First-principles data

When AuZn<sub>2</sub>AlTe<sub>4</sub> (No. 121) (cell parameters taken from AgZn<sub>2</sub>AlTe<sub>4</sub>) is calculated with HSE (remark: without LO-TO splitting), the highest optical phonon frequency at Γ is 308 1/cm.

When CsScS<sub>2</sub> (No. 194) is calculated with HISS (remark: without LO-TO splitting), the highest optical phonon frequency at Γ is 384 1/cm.

We ran GGA-PBEsol on Mg<sub>3</sub>HgS<sub>4</sub> (No. 215) (remark: without LO-TO splitting) and found that its highest optical phonon frequency at Γ is 345 1/cm.

When half-Heusler TiCoAs (F-43m) is calculated with GGA-PBEsol (remark: without LO-TO splitting), the highest optical phonon frequency at Γ is 292 1/cm.

When BaPbO3 (R3m) is calculated with SevenNet-0 (machine-learned potential) (remark: without LO-TO splitting), the highest optical phonon frequency at Γ is 488 1/cm.

We ran GGA-PBEsol on NaLi<sub>2</sub>As (No. 160) (remark: doubtful; without LO-TO splitting) and found that its highest optical phonon frequency at Γ is 443 1/cm.

When zinc-blende SiGe is calculated with r²SCAN (remark: without LO-TO splitting), the highest optical phonon frequency at Γ is 416 1/cm. In experiments on Si0.5Ge0.5 (diamond-type random alloy, Fd-3m), the highest zone-centre phonon is 490 cm⁻¹ (film, 300 K, Raman scattering).

We ran GGA-PBEsol on K2EuCdBiSb (I212121) (remark: without LO-TO splitting) and found that its highest optical phonon frequency at Γ is 143 1/cm.

When L12 titanium trialuminide (+1% (001) biaxial strain) is calculated with PET-MAD-S 1.6 (machine-learned potential) (remark: without LO-TO splitting), the highest optical phonon frequency at Γ is 360 1/cm.

When Ir<sub>3</sub>Rh (No. 221) is calculated with r²SCAN (remark: without LO-TO splitting), the highest optical phonon frequency at Γ is 212 1/cm.

When Cu<sub>2</sub>HfP<sub>2</sub> (No. 164) (2 GPa) is calculated with r²SCAN (remark: without LO-TO splitting), the highest optical phonon frequency at Γ is 367 1/cm.

When SnSi<sub>3</sub> (No. 8) is calculated with r²SCAN (remark: without LO-TO splitting), the highest optical phonon frequency at Γ is 489 1/cm.